Task: estimate the PBEsol result for ordered Mg$_{0.25}$Cd$_{0.75}$Te (Cm, no. 8).
Answer: volume 33.7 Å³ per atom

Task: estimate the HSE06@PBE result for β-quartz silicon(IV) oxide (+2% isotropic strain within the (0001) plane).
Answer: calculated smallest direct gap 7.603 eV
In experiments on unstrained SiO2 (P42/mnm), the optical gap is 8.75 eV (single crystal, 290 K, optical absorption threshold).

Task: estimate the PBE result for InGa2Al5N8 (P-42m) (-1% biaxial strain in the (001) plane).
Answer: strain normal to the (001) plane 1.085 %

Task: estimate the PBE result for NbPtSe$_2$Te$_2$ (P2/m, no. 10).
Answer: lattice constant b 3.705 Å, lattice constant c 6.586 Å, density 7.251 g/cm³, mean distance to the nearest neighbour 2.624 Å and β of the conventional cell 92.09 °

Q: What does WC give for NaCuO2 (P4/mmm) (remark: doubtful: it includes the strain energy of another functional's geometry)?
A: The energy relative to the Cmcm structure is 228.2 meV/atom.

Q: What does r²SCAN give for hafnium titanium iridium silicide (Hf$_2$Ti$_5$IrSi$_8$) (Pm, no. 6) (+3.6% isotropic strain within the (010) plane)?
A: The density of states within about 0.4 eV of the Fermi level is 0.482 states/eV per atom, the energy relative to the unstrained cell is 30.05 meV/atom and the mean in-plane stress, positive in tension is 8.288 GPa.

Q: What does PBE give for platinum nickel germanide (PtNi$_3$Ge$_4$) (Pm, no. 6) (under biaxial strain of +1% in the (100) plane, other dimensions fixed)?
A: The calculated band gap is 0.00 eV.

Task: estimate the PBEsol result for ordered Ga$_{0.4}$Al$_{0.6}$P$_{0.8}$As$_{0.2}$ (R3m, no. 160) (remark: without LO-TO splitting).
Answer: top optical phonon 463 cm⁻¹

Task: estimate the PBE result for barium niobium tin oxide (Ba$_2$NbSnO$_6$) (P4/mmm, no. 123).
Answer: lattice constant a 4.193 Å, lattice constant c 8.445 Å, density 6.513 g/cm³, mean distance to the nearest neighbour 2.231 Å, shortest distance from Ba to its first shell of neighbours 2.969 Å and longest distance from Ba to its first shell of neighbours 2.980 Å

Task: estimate the PBE result for yttrium scandium aluminum nitride (YScAlN$_3$) (Imm2, no. 44) (remark: doubtful).
Answer: mean electron mass 0.30 electron masses

Task: estimate the PBE+U result for magnesium cadmium iron fluoride (MgCdFeF$_6$) (C2/c, no. 15).
Answer: volume 13.3 Å³ per atom

Task: estimate the PBE result for YInAlN3 (P3m1).
Answer: volume 12.1 Å³ per atom

Q: What does SevenNet-0 (machine-learned potential) give for YTiCoNi intermetallic (Pmc2$_1$, no. 26)?
A: The lowest optical phonon at the zone centre (negative if imaginary) is 52.31 cm⁻¹.

Task: estimate the revTPSS result for YBi$_2$O$_4$Cl (P4/mmm, no. 123) (+2.25% [001] uniaxial strain).
Answer: mean electron mass 0.26 electron masses

Q: What does rigid-ion Morse (force field) give for ordered Zr$_{0.5}$Ti$_{0.5}$O$_2$ (Cmmm, no. 65) (+1.6% isotropic strain within the (100) plane) (remark: without LO-TO splitting)?
A: The top optical phonon is 882 cm⁻¹.
Experimentally, unstrained Zr0.5Ti0.5O2 (zirconium titanate, Zr/Ti disordered, Pbcn) has a highest zone-centre phonon of 790 cm⁻¹ (powder, Raman spectroscopy).

Q: What does PBE give for manganese iron arsenide (MnFeAs) (P$\bar{6}$2m, no. 189) (+3% isotropic strain within the (10$\bar{1}$0) plane)?
A: The volume is 13.5 Å³ per atom.
Experiment gives unstrained MnFeAs (P-62m) a volume of 13.38 Å³/atom (diffraction).

Task: estimate the LDA result for ordered In$_{0.25}$Ga$_{0.75}$S (P3m1, no. 156) (-3% [1$\bar{1}$00] uniaxial strain).
Answer: volume 21.2 Å³ per atom

Task: estimate the SCAN result for barium platinum tin oxide (Ba$_6$PtSnO$_2$) (P4/mmm, no. 123) (remark: doubtful: it includes the strain energy of another functional's geometry).
Answer: energy of formation -1.41 eV per atom

Q: What does TPSS give for Ti$_4$WC$_2$N$_3$ (R3m, no. 160)?
A: The calculated band gap is 0.00 eV.

Q: What does LDA give for VS2 (Pa-3)?
A: The net moment is 0.96 μB per atom.

Task: estimate the r²SCAN result for ordered Ba$_{0.5}$Sr$_{0.5}$HfO$_3$ (Imm2, no. 44) (shear strain of +2.25% between the [100] and [010] directions).
Answer: calculated smallest direct gap 4.408 eV

Task: estimate the PBE result for sodium titanium fluoride (Na$_3$TiF$_8$) (Cmcm, no. 63).
Answer: energy of formation -2.80 eV per atom

Task: estimate the PBEsol result for Al$_3$As$_2$Sb (Imm2, no. 44) (+2% [010] uniaxial strain).
Answer: longest distance from As to its first shell of neighbours 2.488 Å and mean transverse strain -0.531 %

Task: estimate the PBEsol result for wurtzite ZnS (P63mc).
Answer: hole mass (harmonic mean over directions) 0.439 m_e
Measurements on it find a hole mass of 0.49 m_e (in the basal plane, top).

Q: What does PBE give for iron palladium boride (FePdB$_2$) (Amm2, no. 38) (+1.2% isotropic strain within the (001) plane)?
A: The longest distance from Fe to its first shell of neighbours is 2.259 Å and the strain normal to the (001) plane is -1.694 %.

Q: What does PBE give for cobalt metal (Fm$\bar{3}$m, no. 225) (-0.75% [111] uniaxial strain)?
A: The calculated band gap is 0.00 eV.
Measurements on unstrained Co (A1, Fm-3m) find a band gap of 0 eV (metallic, no gap).

Q: What does LDA give for AlB2-type hafnium diboride (+1.6% [0001] uniaxial strain)?
A: The volume is 9.6 Å³ per atom.
Experiment gives unstrained HfB2 (P6/mmm) a volume of 9.90 Å³/atom (diffraction).

Task: estimate the PBE result for ordered InP$_{0.5}$As$_{0.5}$ (P$\bar{4}$m2, no. 115) (remark: without LO-TO splitting).
Answer: top optical phonon 277 cm⁻¹

Q: What does PBE+U give for calcium lanthanum vanadium oxide (CaLaV$_2$O$_6$) (P2$_1$, no. 4)?
A: The lattice constant a is 5.534 Å, the lattice constant b is 5.476 Å, the lattice constant c is 7.842 Å and the β of the conventional cell is 90.50 °.

Q: What does PBE give for Cd$_3$Hg$_3$SeTe$_5$ (Cm, no. 8)?
A: The calculated band gap is 0.00 eV.

Q: What does optB88-vdW give for lithium gold copper antimonide (Li$_4$AuCuSb$_2$) (R3m, no. 160) (+2% isotropic strain within the (0001) plane)?
A: The energy relative to the unstrained cell is 5.411 meV/atom and the mean in-plane stress, positive in tension is 2.398 GPa.

Q: What does SevenNet-0 (machine-learned potential) give for sodium hexafluorophosphate (R$\bar{3}$, no. 148)?
A: The energy of formation is -2.69 eV per atom.